First-principles data

We ran vdW-DF-C09 on TiAu₄ (I4/m) and found that its calculated VBM–CBM gap is 0.00 eV. We ran HSE06 on CsRbV₂N₄ (F4̄3m) (+2% strain applied along the [110] axis) and found that its calculated VBM–CBM gap is 1.25 eV. We ran B3LYP on MgCd3STe3 (R3m) and found that its calculated VBM–CBM gap is 1.66 eV. When LiCaCoH₆ (F4̄3m) ((110) in-plane biaxial strain of +1%) is calculated with LDA, the calculated VBM–CBM gap is 1.83 eV. We ran LDA+SOC on KIF₂ (P6₃/mmc) ((101̄0) in-plane biaxial strain of -3%) and found that its calculated VBM–CBM gap is 0.98 eV. When YBO₂Se (Cmc2₁) is calculated with GW (G0W0 from r2SCAN), the calculated VBM–CBM gap is 4.22 eV. When it is measured, the band gap is 3.45 eV (optical). When Au₂CdPbS₂Se₂ (Fmm2) (using the Ag₂CdPbS₂Se₂ cell parameters) is calculated with AM05, the calculated VBM–CBM gap is 0.00 eV. When silver tetrachloroaurate (AgAuCl₄) (C2/c) ((001) in-plane biaxial strain of +2%) is calculated with HSE06+D3(BJ), the calculated VBM–CBM gap is 2.01 eV. We ran WC on LiZn₂ScSe₄ (I4̄2m) and found that its calculated VBM–CBM gap is 2.02 eV. When SrMg2PAs (Cm) is calculated with vdW-DF, the calculated VBM–CBM gap is 1.63 eV. We ran HSE06 on KNa₂CuO₂ (I4mm) and found that its calculated VBM–CBM gap is 3.27 eV. We ran GW (G0W0 from PBEsol) on ordered Sn₀.₂₅Ge₀.₇₅S (Pm) (using the SnGe₃Se₄ cell parameters) and found that its calculated VBM–CBM gap is 1.84 eV. As measured, Sn0.25Ge0.75S (Pnma) has a band gap of 1.4 eV (nanostructure, diffuse reflectance). When ScAuSe₂ (R3̄m) is calculated with HSE06, the calculated VBM–CBM gap is 1.79 eV. When Ti6Zn2AlIn3 (I4mm) is calculated with HSE12s, the calculated VBM–CBM gap is 0.00 eV. We ran DD-PBE0 on germanium disulfide (GeS₂) (P2₁) and found that its calculated VBM–CBM gap is 3.20 eV. In experiments on GeS2 (phase not stated), the band gap is 3.4 eV. We ran r²SCAN on ZrCuIn (P6₃/mmc) and found that its calculated VBM–CBM gap is 0.00 eV.